Simulation summary

* MgHg3S2Se2 in R3m: M08-HX calculated band gap 2.83 eV
* KScS2 in P63/mmc: mTASK mean electron mass 0.89 m_e
* 3R-molybdenum(IV) selenide, -1% uniaxial strain along [0001]: GFN1-xTB (tight binding) (remark: doubtful: it relaxed to a cell whose proportions differ from the given one's by over 8%) volume 20.0 Å³/atom
* CaLa2TiO6 in R-3: DFT-HSE06 energy of formation -3.44 eV/atom
* LuPt5As in P4/mmm: DFT-HSE06 calculated band gap 0.00 eV
* T1-pentamolybdenum trisilicide, +1.5% uniaxial strain along [110]: DFT-r2SCAN lattice constant a 9.703 Å, lattice constant c 4.877 Å, density 8.160 g/cm³, mean distance to the nearest neighbour 2.515 Å, shortest distance from Mo to its first shell of neighbours 2.438 Å, longest distance from Mo to its first shell of neighbours 3.276 Å; vs experiment: unstrained Mo5Si3 (D8m, I4/mcm): density = 8.2 g/cm³; unstrained Mo5Si3 (I4/mcm): a = 9.642, c = 4.909 Å
* MoPt5Cu4 in P4/mmm, -1% biaxial strain in the (001) plane: DFT (LDA) density of states within about 0.2 eV of the Fermi level 0.776 states/eV per atom
* ramsdellite-type titanium(IV) oxide, +1.2% uniaxial strain along [001]: GFN1-xTB (tight binding) volume 9.9 Å³/atom; vs experiment: unstrained TiO2 (Pnma): volume = 11.43 Å³/atom (diffraction)
* K2PdS2 in Cmc21: DFT-PBEsol volume 24.3 Å³/atom
* Ga2In2Te5Se in P1: PET-OMat-S (machine-learned potential) volume 34.4 Å³/atom
* TaMoIrRh in Pmmm, on the lattice of WMoIrRh: PET-OMat-S (machine-learned potential) shear modulus (Hill average) 122.8 GPa, Young's modulus (Hill average) 325.4 GPa, Poisson's ratio (Hill average) 0.324, longitudinal speed of sound in a polycrystal 5.456 km/s, transverse speed of sound in a polycrystal 2.781 km/s, elastic Debye temperature 376.6 K
* MnBi2O6 in P-31m: DFT-r2SCAN (remark: not the ground state) density of states within about 0.2 eV of the Fermi level 0.325 states/eV per atom, spin polarisation near the Fermi level -4.12 %, largest spin moment on one atom 2.951 μB